* HfMoSb in I4/mmm: PET-OMat-S (machine-learned potential) modulus of rigidity (Hill average) 42.93 GPa, Young's modulus E in the Hill approximation 114.0 GPa, C11 185.5 GPa, C12 32.89 GPa, C13 84.53 GPa, C33 250.3 GPa
* Heusler TaCo₂Al: DFT (r2SCAN) DOS within ~0.4 eV of E_F 0.209 states/eV per atom, largest atomic spin magnetic moment 1.167 μB; vs experiment: ordered moment 0.75 μB (for Co)
* Ti₂Fe(110) surface in I4/mmm, film 12.5 angstroms in thickness: DFT (PBEsol) DOS within ~0.2 eV of E_F 0.939 states/eV per atom
* LaTl₂P₂S₇ in C2/m, neutral P-site vacancy (VP) (next to 4 S), pure-element reservoirs, 24-atom supercell: DFT (LDA) (remark: doubtful: it includes the strain energy of another functional's geometry) formation energy E_f 3.11 eV